Calculated properties

Calculations on half-Heusler MgAuSn (pressure: 4.5 GPa) with PET-MAD-S 1.6 (machine-learned potential) yield a V/N of 21.1 Å³/atom. Experiment gives MgAuSn (F-43m) at ambient pressure a volume of 21.95 Å³/atom (diffraction).